[r2SCAN meta-GGA] PdTe2 (P-3m1), -3% biaxial strain in the (0001) plane, other dimensions held: theoretical VBM–CBM gap = 0.0 eV; vs observed: unstrained PdTe2 (P-3m1): band gap = 0 eV (a metal, no gap)
[HSE06@PBE] PbSn3O4, two-dimensional structure: theoretical VBM–CBM gap = 3.5 eV